Simulation summary

Crystal; Symmetry; Case; experiment; Functional; Remark; Computed E_g [eV]
SrH2S2; -; 2D sheet, two layers, turned 180°, H over S; -; HSE12s; -; 4.9
Ca2Pd4SnGeSi2; P4mm, #99; 1 + 1 superlattice; -; hybrid DFT (HSE06); -; 0.0
Zn2SnGeAs4; Pc, #7; 2 + 2 superlattice; -; hybrid DFT (HSE06); doubtful: a label or description may not fit the structure that was computed; 0.7
LaRh2Si2O; I4/mmm, #139; -; -; PBEsol+DMFT; -; 0.0
Rh2PtTi2Al2; P21/m, #11; 2 + 2 superlattice; -; DFT-PBEsol; doubtful: the gap is so narrow that the bands may be crossed or inverted; 0.0
VB; Pnma; -; VB (Cmcm): band gap = 0 eV (metallic, no gap); SCAN+rVV10; -; 0.0
Hf2CoPt; P21/m; -; -; DFT-PBEsol; -; 0.0
TaRuSi; P-6m2; -; TaRuSi (Ima2): band gap = 0 eV (a metal, no gap); hybrid DFT (HSE06); -; 0.0
InGaSe3; R3m, #160; -; -; HSE06+D3(BJ); -; 1.2
W2Rh4CuNi; P4/mmm, #123; 1 + 1 superlattice; -; TASK; -; 0.0
NaLiCa2Cl6; R3, #146; 1 + 1 superlattice; -; DFT (r2SCAN); -; 6.5
NaYbSe2; P63/mmc, #194; -; NaYbSe2 (R-3m): band gap = 1.9 eV (optical absorption); revTPSS; 4f levels left out; 2.0
GaAlO3; R3c, #161; -; GaAlO3 (alloy, R-3c): band gap = 6.45 eV (film, XPS energy-loss onset); DFT-PBEsol; -; 3.9
InBiV2O8; I-4, #82; 1 + 1 superlattice; -; hybrid DFT (HSE06); -; 2.7
Sr3MgSe4; P4/mmm, #123; -; -; hybrid DFT (HSE06); -; 2.7
TaNb5; P-3m1, #164; -; -; DFT-PBEsol; -; 0.0